Q: What does r²SCAN give for tetragonal ZrNi2P2 (I4/mmm, No. 139)?
A: The DOS within ~0.2 eV of E_F is 0.332 states/eV per atom.

Q: What does HSE give for monoclinic Au2MnF6 (C2/m, No. 12)?
A: The largest atomic spin magnetic moment is 3.252 Bohr magnetons.

Q: What does r2SCAN+D3(BJ) give for monoclinic C6H16ClIN2Zn (C2/c, No. 15) (under an applied pressure of 2 GPa)?
A: The theoretical band-gap energy is 5.2 eV.

Task: estimate the GGA-PBEsol result for α-diboron trioxide (P3_121, No. 152).
Answer: atomic volume 9 Å³/atom
In the lab, it shows a volume of 9.05 Å³/atom (diffraction).

Q: What does BEEF-vdW give for orthorhombic ordered Hf0.5Zr0.5O2 (Cmmm, No. 65)?
A: The θ_D from the mean sound velocity is 525.1 K.

Task: estimate the r²SCAN result for orthorhombic Lu2SSe2 (Immm, No. 71) (under uniaxial strain of +2% in the [001] direction).
Answer: hole conductivity effective mass (directional harmonic mean) 0.383 m0, E_strain 1.688 meV per atom and stress along the uniaxial loading direction (positive for tension) 1.160 GPa

Task: estimate the r²SCAN result for orthorhombic SrPd5Ga2 (Immm, No. 71) (biaxially strained by -1.2% in the (100) plane).
Answer: longest Sr bond length in the first coordination shell 4.041 Å and strain along the (100) plane normal 1.367 %

Q: What does LAK give for MgVCo4Ga2 (P4/mmm) (remark: doubtful)?
A: The net magnetic moment μ is 0.2 Bohr magnetons per atom.